Calculated properties

Calculations on Ti2VMo2 [#139] with r²SCAN yield a highest vibration at Γ, without the longitudinal shift of 287 cm⁻¹, a lowest optical vibration of 79 cm⁻¹ and a root-mean-square frequency of the vibrations of 177 cm⁻¹. Calculations on La2MgMnO6 [#148] with r²SCAN yield a highest vibration at Γ, without the longitudinal shift of 725 cm⁻¹, a share of the strongest infrared line in the strength of all of 24 %, a strength of the strongest infrared line of 2323 km/mol per formula unit, a strength per volume of all the infrared lines of 81.67 km/mol per Å³ and a frequency of the strongest infrared line of 377 cm⁻¹. With r2SCAN+U, we obtain for ZnCrF5 [#15] a highest vibration at Γ, without the longitudinal shift of 681 cm⁻¹, a share of the strongest infrared line in the strength of all of 29 %, a strength of the strongest infrared line of 653 km/mol per formula unit, a strength per volume of all the infrared lines of 26.71 km/mol per Å³ and a frequency of the strongest infrared line of 590 cm⁻¹. Calculations on ZnNiP4O12 [C2/c] with r2SCAN+U yield a highest vibration at Γ, without the longitudinal shift of 1339 cm⁻¹, a share of the strongest infrared line in the strength of all of 21 %, a strength of the strongest infrared line of 2706 km/mol per formula unit, a strength per volume of all the infrared lines of 60.71 km/mol per Å³ and a frequency of the strongest infrared line of 997 cm⁻¹. With r²SCAN, we obtain for melilite-type Ca2ZnGe2O7 a highest vibration at Γ, without the longitudinal shift of 858 cm⁻¹. Calculations on Y3Ga11 [Immm] with r²SCAN yield a highest vibration at Γ, without the longitudinal shift of 236 cm⁻¹, a lowest optical vibration of 28 cm⁻¹ and a frequency of Y in step with its own copies of 120.1 cm⁻¹. With r²SCAN, we obtain for CaSb [Fm-3m] a highest vibration at Γ, without the longitudinal shift of 179 cm⁻¹, a lowest optical vibration of 179 cm⁻¹ and a frequency of Ca in step with its own copies of 154.9 cm⁻¹. Calculations on CsNdO2 [#194] with r²SCAN yield a highest vibration at Γ, without the longitudinal shift of 451 cm⁻¹, a strongest Raman line between 120 and 400 cm⁻¹ of 330 cm⁻¹, a scattering efficiency of the strongest Raman line between 120 and 400 cm⁻¹ of 99.0 10⁻⁹ per cm and steradian, a share of the strongest Raman line between 120 and 400 cm⁻¹ in the spectrum's area of 90 % and a scattering efficiency of all the Raman lines between 120 and 400 cm⁻¹, longitudinal ones aside of 110.0 10⁻⁹ per cm and steradian. With r2SCAN+U, we obtain for Li2NiMn(PO4)2 [P21/m] a highest vibration at Γ, without the longitudinal shift of 1134 cm⁻¹, a share of the strongest infrared line in the strength of all of 19 %, a strength of the strongest infrared line of 1625 km/mol per formula unit and a strength per volume of all the infrared lines of 58.95 km/mol per Å³. Calculations on VTeI [I-4m2] with r²SCAN yield a highest vibration at Γ, without the longitudinal shift of 269 cm⁻¹, a share of the strongest infrared line in the strength of all of 36 %, a strength of the strongest infrared line of 23 km/mol per formula unit, a strength per volume of all the infrared lines of 0.73 km/mol per Å³ and a frequency of the strongest infrared line of 182 cm⁻¹. Calculations on AcGaN [#129] with r2SCAN+rVV10 yield a highest vibration at Γ, without the longitudinal shift of 469 cm⁻¹. With r²SCAN, we obtain for YNi4P2 [#136] a highest vibration at Γ, without the longitudinal shift of 363 cm⁻¹, a lowest optical vibration of 115 cm⁻¹ and a frequency of Y in step with its own copies of 174.8 cm⁻¹. Calculations on Sb4O5Br2 [#14] with r2SCAN+rVV10 yield a highest vibration at Γ, without the longitudinal shift of 837 cm⁻¹, a strongest Raman line between 120 and 400 cm⁻¹ of 265 cm⁻¹, a scattering efficiency of the strongest Raman line between 120 and 400 cm⁻¹ of 465.5 10⁻⁹ per cm and steradian, a share of the strongest Raman line between 120 and 400 cm⁻¹ in the spectrum's area of 14 % and a scattering efficiency of all the Raman lines between 120 and 400 cm⁻¹, longitudinal ones aside of 1447.6 10⁻⁹ per cm and steradian. With r²SCAN, we obtain for Ca5Pt3 [#140] a highest vibration at Γ, without the longitudinal shift of 311 cm⁻¹, a lowest optical vibration of 13 cm⁻¹ and a frequency of Ca in step with its own copies of 171.7 cm⁻¹. With r2SCAN+U, we obtain for SrCu2(SeO3)2Cl2 [#4] a highest vibration at Γ, without the longitudinal shift of 820 cm⁻¹, a share of the strongest infrared line in the strength of all of 16 %, a strength of the strongest infrared line of 939 km/mol per formula unit, a strength per volume of all the infrared lines of 28.10 km/mol per Å³ and a frequency of the strongest infrared line of 649 cm⁻¹. Calculations on Sm2O3 [#12] with r²SCAN yield a highest vibration at Γ, without the longitudinal shift of 589 cm⁻¹, a scattering efficiency of the strongest Raman line between 120 and 400 cm⁻¹ of 46.5 10⁻⁹ per cm and steradian, a share of the strongest Raman line between 120 and 400 cm⁻¹ in the spectrum's area of 10 % and a scattering efficiency of all the Raman lines between 120 and 400 cm⁻¹, longitudinal ones aside of 157.8 10⁻⁹ per cm and steradian. As measured, Sm2O3 (Ia-3) has a highest zone-centre phonon of 554 cm⁻¹ (powder, Raman). With r2SCAN+rVV10, we obtain for AgZnInSe3 [#20] a highest vibration at Γ, without the longitudinal shift of 224 cm⁻¹, a frequency of the strongest infrared line of 199 cm⁻¹, a share of the strongest infrared line in the strength of all of 15 %, a strength of the strongest infrared line of 145 km/mol per formula unit and a strength per volume of all the infrared lines of 6.14 km/mol per Å³. With r²SCAN, we obtain for ThTi2O6 [C2/c] a highest vibration at Γ, without the longitudinal shift of 734 cm⁻¹ and a strength per volume of all the infrared lines between 770 and 1250 cm⁻¹ of 0.00 km/mol per Å³. Measurements on ThTi2O6 (brannerite (monoclinic), C2/m) find a highest zone-centre phonon of 765 cm⁻¹ (ceramic, Raman spectroscopy). Calculations on ScCrC2 [P63/mmc] with r²SCAN yield a highest vibration at Γ, without the longitudinal shift of 876 cm⁻¹, a lowest optical vibration of 172 cm⁻¹ and a root-mean-square frequency of the vibrations of 469 cm⁻¹. With r²SCAN, we obtain for GaOF [#31] a highest vibration at Γ, without the longitudinal shift of 769 cm⁻¹, a scattering efficiency of the strongest Raman line between 120 and 400 cm⁻¹ of 23.1 10⁻⁹ per cm and steradian, a share of the strongest Raman line between 120 and 400 cm⁻¹ in the spectrum's area of 27 % and a scattering efficiency of all the Raman lines between 120 and 400 cm⁻¹, longitudinal ones aside of 80.5 10⁻⁹ per cm and steradian. With r²SCAN, we obtain for LaNi5Ge2 [#71] a highest vibration at Γ, without the longitudinal shift of 323 cm⁻¹, a lowest optical vibration of 84 cm⁻¹ and a frequency of La in step with its own copies of 112.6 cm⁻¹. Calculations on Ca2ZnO3 [#36] with r²SCAN yield a highest vibration at Γ, without the longitudinal shift of 542 cm⁻¹, a strongest Raman line between 120 and 400 cm⁻¹ of 377 cm⁻¹, a scattering efficiency of the strongest Raman line between 120 and 400 cm⁻¹ of 43.6 10⁻⁹ per cm and steradian, a share of the strongest Raman line between 120 and 400 cm⁻¹ in the spectrum's area of 37 % and a scattering efficiency of all the Raman lines between 120 and 400 cm⁻¹, longitudinal ones aside of 104.7 10⁻⁹ per cm and steradian. Calculations on HfGeO4 [#88] with r²SCAN yield a highest vibration at Γ, without the longitudinal shift of 800 cm⁻¹, a strongest Raman line between 120 and 400 cm⁻¹ of 386 cm⁻¹, a scattering efficiency of the strongest Raman line between 120 and 400 cm⁻¹ of 79.7 10⁻⁹ per cm and steradian, a share of the strongest Raman line between 120 and 400 cm⁻¹ in the spectrum's area of 20 % and a scattering efficiency of all the Raman lines between 120 and 400 cm⁻¹, longitudinal ones aside of 140.7 10⁻⁹ per cm and steradian. Calculations on orthorhombic La2Ti2O7 [#36] with r²SCAN yield a highest vibration at Γ, without the longitudinal shift of 815 cm⁻¹, a strongest Raman line between 120 and 400 cm⁻¹ of 225 cm⁻¹, a scattering efficiency of the strongest Raman line between 120 and 400 cm⁻¹ of 364.7 10⁻⁹ per cm and steradian, a share of the strongest Raman line between 120 and 400 cm⁻¹ in the spectrum's area of 11 % and a scattering efficiency of all the Raman lines between 120 and 400 cm⁻¹, longitudinal ones aside of 1779.2 10⁻⁹ per cm and steradian. Calculations on SrCuO2(O2) [P-1] with r2SCAN+U yield a highest vibration at Γ, without the longitudinal shift of 1198 cm⁻¹, a share of the strongest infrared line in the strength of all of 27 %, a strength of the strongest infrared line of 507 km/mol per formula unit, a strength per volume of all the infrared lines of 23.26 km/mol per Å³ and a frequency of the strongest infrared line of 662 cm⁻¹. With r²SCAN, we obtain for LaBe13 [#226] a highest vibration at Γ, without the longitudinal shift of 674 cm⁻¹, a lowest optical vibration of 134 cm⁻¹ and a root-mean-square frequency of the vibrations of 478 cm⁻¹. Calculations on GdCuO2 [#166] with r2SCAN+U yield a highest vibration at Γ, without the longitudinal shift of 659 cm⁻¹, a share of the strongest infrared line in the strength of all of 63 %, a strength of the strongest infrared line of 1349 km/mol per formula unit, a strength per volume of all the infrared lines of 33.62 km/mol per Å³ and a frequency of the strongest infrared line of 298 cm⁻¹. Calculations on CuMg14ZnO16 [#65] with r2SCAN+U yield a highest vibration at Γ, without the longitudinal shift of 626 cm⁻¹, a share of the strongest infrared line in the strength of all of 16 %, a strength of the strongest infrared line of 3138 km/mol per formula unit, a strength per volume of all the infrared lines of 64.42 km/mol per Å³ and a frequency of the strongest infrared line of 388 cm⁻¹. Calculations on AgCrF4 [#14] with r²SCAN yield a highest vibration at Γ, without the longitudinal shift of 599 cm⁻¹, a share of the strongest infrared line in the strength of all of 31 %, a strength of the strongest infrared line of 572 km/mol per formula unit, a strength per volume of all the infrared lines of 24.07 km/mol per Å³ and a frequency of the strongest infrared line of 557 cm⁻¹. Calculations on RuAl2 [#139] with r²SCAN yield a highest vibration at Γ, without the longitudinal shift of 457 cm⁻¹. Calculations on MgAs2O6 [#162] with r²SCAN yield a highest vibration at Γ, without the longitudinal shift of 753 cm⁻¹, a share of the strongest infrared line in the strength of all of 41 %, a strength of the strongest infrared line of 2512 km/mol per formula unit, a strength per volume of all the infrared lines of 67.69 km/mol per Å³ and a frequency of the strongest infrared line of 552 cm⁻¹. Calculations on HoWC2 [#62] with r²SCAN yield a highest vibration at Γ, without the longitudinal shift of 774 cm⁻¹, a lowest optical vibration of 86 cm⁻¹ and a root-mean-square frequency of the vibrations of 414 cm⁻¹.